DFT results

Ag2AsS3 [Imm2] by PET-OMAD-S (machine-learned potential) (remark: without LO-TO splitting) -> top zone-centre optical mode 365 1/cm
Y5Te(110) surface [P4/mmm], 8.0 Å film by PET-OMat-S (machine-learned potential) -> surface energy 0.69 J m⁻²
Al7As2Sb5 [Cm], neutral V(Al) (site 7 of 7), 42-atom cell by PBEsol (remark: doubtful) -> net spin magnetisation per cell 0.379 μ_B, largest on-site spin moment 0.058 μ_B
Co2NiCu3(11-20) surface [P3m1], 6.2 Å film by HSE06 -> E_vac − E_F 4.25 eV
BaSr3Zn2 [P4mm], (110) surface, 5.5 Å film by PBEsol (remark: doubtful) -> N(E) within ~0.2 eV of E_F 1.028 states/eV per atom
MgPt3O8 [R-3m], 2D form, 1 layer by MS0 (remark: doubtful: it includes the strain energy of another functional's geometry) -> formation energy -0.85 eV/atom
Rh3Ga(100) surface [Pmmn], 4.4 Å film by HSE06 (remark: doubtful: it includes the strain energy of another functional's geometry) -> surface energy 1.67 J m⁻²
Ba2TaN3 [C2/c] by MACE-MPA-0 (machine-learned potential) -> formation energy -1.14 eV/atom
Re3Ru(100) surface [Imm2], 4.1 Å film by r2SCAN -> surface energy 3.49 J m⁻²
PtAu8(001) surface [I4/mmm], 8.1 Å film by r2SCAN -> E_vac − E_F 5.13 eV
GdBiO4 [C2/c], Sn(Bi), 1 in 4 by r2SCAN -> net spin magnetisation per cell 27 μ_B, largest on-site spin moment 6.921 μ_B
CaZn3RuO6 [R-3c] by HSE06 -> computed energy band gap 1.73 eV
Y3Au2Zn(110) surface [P4/mmm], 10.1 Å film by HSE06 -> computed energy band gap 0.00 eV
Ru2InSn [P4/mmm], neutral V(In), 32-atom cell, from the pure elements by HSE06 (remark: doubtful: it includes the strain energy of another functional's geometry) -> formation energy E_f 3.55 eV
BaCo2S3 [Cmcm], Cl(S) (4-fold site), 1 in 12 by r2SCAN -> ΔE_sub 0.41 eV
Ba3Bi2S8 [P-3m1] by PBEsol -> computed energy band gap 0.00 eV
YAgS2 [P3m1] by SevenNet-0+D3(BJ) (machine-learned potential) -> c11 96.85 GPa, c12 52.88 GPa, c13 48.72 GPa, c33 95.47 GPa, c44 -1.55 GPa
Zr10Ga6N(11-20) surface [P-31m], 8.1 Å film by r2SCAN -> average distance from each atom to its closest neighbor 2.560 Å, slab thickness between the outermost nuclei 7.120 Å, shortest interatomic distance d_min 2.224 Å
Zn4STe3 [R3m], neutral Zn(Te) (site 3 of 3), 32-atom cell, from the pure elements by r2SCAN+SOC (remark: doubtful: it includes the strain energy of another functional's geometry) -> formation energy E_f 3.72 eV
Ba2Pt3, (110)-oriented film, about 7 Å thick by LDA -> E_vac − E_F 3.27 eV
BaAu5(10-10) surface [P6/mmm], 12.0 Å film by HISS -> computed energy band gap 0.00 eV; vs measured: bulk BaAu5 (P6/mmm): band gap = 0 eV (a metal, no gap)
gamma-InSe [R3m], sheet, 1 layer by LDA -> CBM depth below vacuum 4.67 eV; vs measured: InSe (layered, R3m): electron affinity = 4.45 eV (few layers)
CoV [Pm-3m] by optB88-vdW -> N(E) within ~0.2 eV of E_F 1.113 states/eV per atom, average band velocity magnitude at E_F 2.578 10⁵ m/s, DOS spin polarization near E_F 69.13 %, largest on-site spin moment 1.145 μ_B
Nb4Mo2Si3Ge [Amm2] by r2SCAN -> formation energy -0.53 eV/atom